Calculated properties

Calculations on CoPd2 in I4/mmm with DFT (r2SCAN) yield a volumetric mass density of 10.92 g/cm^3, an E_hull (compound itself excluded from the hull) of -8 meV per atom, a cohesive energy Ec of 4.33 eV/atom and a density of states at the Fermi level of 0.68 per eV per atom.
With a learned potential, on a structure that the potential relaxed and DFT didn't, we obtain for rhombohedral GaO3Ti5 in No. 160 a mean atomic volume of the structure optimised with a machine-learned potential and not with DFT of 12.34 Å³/atom, a formation energy from a machine-learning potential on its own relaxed structure without DFT relaxation of -1.866 eV/atom and a MLP-predicted formation energy with respect to competing phases for a structure relaxed by the MLP only, without DFT of 151 meV per atom.
With DFT (r2SCAN), we obtain for ScNiPt2 in P4/mmm a shear modulus μ of 98 GPa and a modulus of elasticity in tension of 251 GPa.
With the study of a defect in DD-RSH-CAM (on r2SCAN's structures), we obtain for a H interstitial (H_i) in cubic ordered Sr0.75Ca0.25O in No. 221 a defect acceptor level above the VBM (DD-RSH-CAM) of 4.58 eV, a depth of the deepest CTL from the closest band edge (DD-RSH-CAM functional) of 1.94 eV and a DD-RSH-CAM donor ionization energy of interstitial hydrogen (level below EC) of 1.94 eV.
Calculations on a trigonal NRa2(0001) slab in No. 164 with r2SCAN+D4 yield a work function φ of 2.93 eV.
With DFT (r2SCAN), we obtain for tetragonal OsTa4 in No. 87 a mean E_vac for a set of vacancies of 3.27 eV.
With DD-RSH-CAM with spin-orbit coupling, we obtain for rhombohedral BaCaH6Mg in No. 146 a calculated Eg of 5.67 eV.
With DFT (r2SCAN), we obtain for hexagonal N6Nb3Zr2 in No. 193 a calculated Eg of 0.00 eV.
Calculations on rhombohedral Ca2HfO6Ti in No. 146 with hybrid DFT (HSE06) yield a calculated minimum direct energy gap of 5.05 eV.
With DFT (r2SCAN), we obtain for MnCoRuSn in F-43m a volumetric mass density of 9.55 g/cm^3, an E_hull (compound itself excluded from the hull) of 39 meV per atom, a cohesive energy Ec of 4.52 eV/atom and a density of states at the Fermi level of 0.31 per eV per atom.
Calculations on monoclinic Na2NiO4Sn in No. 13 with r2SCAN+U yield a formation energy from the elements of -1.81 eV/atom.
Calculations on the (111) surface of CsK2Sb in Fm-3m with r2SCAN+D3 yield a semilocal ionization energy of 1.86 eV and a semi-local DFT electron affinity (EA) of 0.11 eV. As measured, CsK2Sb (Fm-3m) has an ionisation energy of 1.9 eV (film, photoemission threshold). As measured, CsK2Sb (Fm-3m) has an electron affinity of 1.1 eV.
With DFT (r2SCAN), we obtain for a neutral N vacancy defect (v_N) in cubic Mn3N4Ti in No. 221 a ΔM_tot per vacancy of 0.00 μB.
With DFT (r2SCAN), we obtain for a hexagonal Bi3La5Ni(0001) slab in No. 189 a surface formation energy of 0.75 J/m^2.
With DFT (r2SCAN), we obtain for tetragonal Al8La5O24SrTh2 in No. 115 a volumetric mass density of 7.05 g/cm^3, an E_hull (compound itself excluded from the hull) of 54 meV per atom, a cohesive energy Ec of 6.81 eV/atom and a density of states at the Fermi level of 0.11 per eV per atom.
With DFT (r2SCAN), we obtain for orthorhombic Ge2N3Ti4 in No. 64 a formation energy from the elements of -1.34 eV/atom.
With hybrid DFT (HSE06), we obtain for trigonal Li2Sn2Te3 in No. 164 a calculated minimum direct energy gap of 1.05 eV.
Calculations on a monoclinic FN3O2S(010) slab in No. 9 with r2SCAN+rVV10 yield an ionization potential (IP) of 8.35 eV.
Calculations on Cu2HfI6 in P-3 with r2SCAN+D4 yield a formation energy from the elements of -0.61 eV/atom.
Calculations on RhVO4 in Cmcm with hybrid DFT (HSE06) yield a formation energy from the elements of -1.79 eV/atom.
Calculations on tetragonal CoGa5U in No. 123 with DFT (r2SCAN) yield a calculated Eg of 0.00 eV. In the lab, it shows a band gap of 0 eV (a metal, no gap).
Calculations on monoclinic Cd2GeN4Sn in No. 7 with r2SCAN+rVV10 yield a volumetric mass density of 6.89 g/cm^3, an E_hull (compound itself excluded from the hull) of 41 meV per atom and a cohesive energy Ec of 3.70 eV/atom.
With r2SCANh, we obtain for CoAl2O4 in Fd-3m a site magnetic moment (max.) of 2.48 μB, a spontaneous magnetization of 0.00 T and a ferromagnetic stabilization energy relative to the lowest competing magnetic order of -13 meV per magnetic atom. In experiments on it, the ordered moment is 1.9 μB (spinel, for Co, collinear, along [001]).
With DFT (r2SCAN), we obtain for a tetragonal Cr2V(102) slab in No. 139 a surface formation energy of 2.71 J/m^2.